chromium monosilicide [#198] by r2SCANh -> volume 12.5 Å³/atom; vs measured: volume 12.33 Å³/atom (diffraction)
LiBiBr4 [#12] by r2SCAN+D4 -> volume 30.5 Å³/atom